Calculated properties

[HISS+SOC] BTaO4 (space group #216): theoretical VBM–CBM gap = 7.16 eV
[HSE06] β-TeO3, (0001) in-plane biaxial strain of -3%, no out-of-plane cell relaxation: theoretical VBM–CBM gap = 3.40 eV; vs measured: unstrained TeO3 (VF3-type rhombohedral (phase I, beta-TeO3), R-3c): band gap = 3.25 eV (powder)
[HSE06+D3] CdI2-type HfSe2, -0.8% [1-100] uniaxial strain: theoretical VBM–CBM gap = 1.06 eV; vs measured: unstrained HfSe2 (P-3m1): band gap = 1.1 eV
[HSE06] CdZnS2 (space group Pmn21): theoretical VBM–CBM gap = 2.51 eV
[GLLB-SC] W2Mo2S7Se (space group P3m1), +1.5% biaxial strain in the (0001) plane, other dimensions held: theoretical VBM–CBM gap = 0.63 eV
[r²SCAN] CuHf2Ge (space group #123): theoretical VBM–CBM gap = 0.00 eV
[HISS] AlSc6N7 (space group #71): theoretical VBM–CBM gap = 1.71 eV
[HSEsol] SrMgLa2 (space group Pmm2): theoretical VBM–CBM gap = 0.00 eV
[HSE06] GaInBP3 (space group #8): theoretical VBM–CBM gap = 1.18 eV
[r²SCANh+SOC] ordered Ba0.5Sr0.5SeO3 (space group #148): theoretical VBM–CBM gap = 5.54 eV
[optB88-vdW] BiRhLaO6 (space group #149): theoretical VBM–CBM gap = 0.00 eV
[HSE06] Ca3PtO4 (space group I4/mmm) (remark: doubtful: two programs disagree under PBEsol): theoretical VBM–CBM gap = 3.35 eV
[HSE06] cotunnite (PbCl2) (space group Pnma): theoretical VBM–CBM gap = 4.84 eV; vs measured: band gap = 4.86 eV (orthorhombic, 5 K, from n=1 and n=2 excitons, assumed hydrogenic, exciton series)
[r²SCAN] wurtzite-stannite SnZnCu2Se4: theoretical VBM–CBM gap = 0.00 eV; vs measured: SnZnCu2Se4 (kesterite): band gap = 1.0 eV (direct)
[vdW-DF2] BaLaZr2O5 (space group P4/mmm), on the lattice of BaLaTi2O5: theoretical VBM–CBM gap = 0.00 eV
[HSEsol+SOC] TiZrHfTeS5 (space group #1): theoretical VBM–CBM gap = 0.81 eV
[HSE06] Tl2Ba2O5 (space group #46), -2.4% (001) biaxial strain: theoretical VBM–CBM gap = 0.19 eV
[r²SCAN] InHg2CuSe4 (space group #82), +0.5% (001) biaxial strain: theoretical VBM–CBM gap = 0.00 eV
[PBEsol] ordered Ta0.75Nb0.25CoSi (space group #215): theoretical VBM–CBM gap = 1.12 eV
[B3LYP] ordered In0.5Al0.5P0.5Sb0.5 (space group #25): theoretical VBM–CBM gap = 1.08 eV
[GW (G0W0 from r²SCAN)] Zn3Cd2SnTe6 (space group #156): theoretical VBM–CBM gap = 1.29 eV
[PBEsol] In2AlP3 (space group P-3m1), -1% biaxial strain in the (0001) plane: theoretical VBM–CBM gap = 0.00 eV
[LDA] ordered Hg0.2Zn0.8Te (space group #160), pressure: 2 GPa: theoretical VBM–CBM gap = 0.59 eV
[HSE06] Sc2GeSe (space group #166), [0001]–[1-100] shear strain: +3.38%: theoretical VBM–CBM gap = 0.00 eV